Calculations on Fe2 Ge1 Si1(001) surface in P4/mmm, No. 123 (treated as non-magnetic) with r2SCAN+rVV10 yield a WF of 4.60 eV.
With DFT-r2SCAN, we obtain for the (10-10) surface of V2IrC in P63/mmc a WF of 4.79 eV.
Calculations on Sn2 Te5(0001) surface in R3̄m, No. 166 with DFT-r2SCAN yield a WF of 4.90 eV.
Calculations on the (201) surface of Sc4Sb3Te in Cmmm with r2SCAN+rVV10 yield a WF of 3.87 eV.
With DFT-r2SCAN, we obtain for C2 N1 Y6(201̄) surface in C2/m, No. 12 a WF of 3.77 eV.
Calculations on Cu1 Sb3 Zr2(001) surface in P4̄m2, No. 115 with r2SCAN+rVV10 yield a WF of 4.71 eV.
With DFT-r2SCAN, we obtain for the (100) surface of Zr2NiSi in P21/m (no spin) a WF of 3.35 eV.
Calculations on As2 Nd3 Se1(105) surface in Immm, No. 71 with DFT-r2SCAN yield a WF of 3.02 eV.
With DFT-r2SCAN, we obtain for Na1 S3 Sc2(101̄1) surface in P3̄m1, No. 164 a WF of 2.96 eV.
Calculations on the (10-13) surface of LiSc3Ru2 in P-3m1 with DFT-r2SCAN yield a WF of 3.46 eV.
Calculations on Dy1 N2 Ta1(014) surface in Pnma, No. 62 with DFT-r2SCAN yield a WF of 3.50 eV.
With DFT-r2SCAN, we obtain for B2 RuAl(310) surface a WF of 4.18 eV.
With DFT-r2SCAN, we obtain for Pd6 Zn1 Zr1(101) surface in P4/mmm, No. 123 a WF of 4.56 eV.
Calculations on the (001) surface of CaCo2P2 in I4/mmm with DFT-r2SCAN yield a WF of 1.71 eV.
With r2SCAN+rVV10, we obtain for In3 Mg4 Zn1(103) surface in P4/mmm, No. 123 a WF of 3.89 eV.
Calculations on hexagonal ε-NbN(101̄2) surface with DFT-r2SCAN yield a WF of 3.73 eV. In the lab, NbN (phase not stated) shows a work function of 3.92 eV.
With DFT-r2SCAN, we obtain for Er3 N1 Tl1(211) surface in Pm3̄m, No. 221 a WF of 2.95 eV.
Calculations on the (10-10) surface of Nb2SiC in P63/mmc with DFT-r2SCAN yield a WF of 4.08 eV.
Calculations on the (112) surface of Fe3Rh in P4/mmm with DFT-r2SCAN yield a WF of 4.22 eV.
With r2SCAN+rVV10, we obtain for the (103) surface of RaY2O2 in I4/mmm a WF of 2.72 eV.
With DFT-r2SCAN, we obtain for Cd15 Sn2 Sr2(011̄2) surface in R3̄m, No. 166 a WF of 3.75 eV.
With r2SCAN+rVV10, we obtain for the (0001) surface of BaCu in P63/mmc a WF of 2.58 eV. Measurements on BaCu (P63/mmc) find a work function of 2.5 eV.
With DFT-r2SCAN, we obtain for Ca3 Li1 Ni1(101) surface in Pnma, No. 62 (treated as non-magnetic) a WF of 2.64 eV.
Calculations on Al1 Fe2 Mo1(331) surface in Fm3̄m, No. 225 with DFT-r2SCAN yield a WF of 4.43 eV.
With DFT-r2SCAN, we obtain for Sb2 Sr1 Zn2(001) surface in I4/mmm, No. 139 a WF of 2.22 eV.
Calculations on the (10-17) surface of Pd4Ag3 in R-3m with DFT-r2SCAN yield a WF of 4.87 eV.
With DFT-r2SCAN, we obtain for Ge1 S2 Sc4(011) surface in Cmcm, No. 63 a WF of 2.78 eV.
Calculations on the (111) surface of Sc6In2N in Fm-3m with DFT-r2SCAN yield a WF of 3.90 eV.
Calculations on Ba1 Pt1 Zn2(041) surface in Cmcm, No. 63 with DFT-r2SCAN yield a WF of 2.99 eV.
With DFT-r2SCAN, we obtain for Ge4 Pd4 Pr3(114) surface in Immm, No. 71 a WF of 3.78 eV.
With r2SCAN+rVV10, we obtain for the (10-2) surface of Hf3C2O in C2/m a WF of 2.61 eV.
With DFT-r2SCAN, we obtain for O6 Os1 Sr2 Ta1(111) surface in C2/m, No. 12 a WF of 3.87 eV.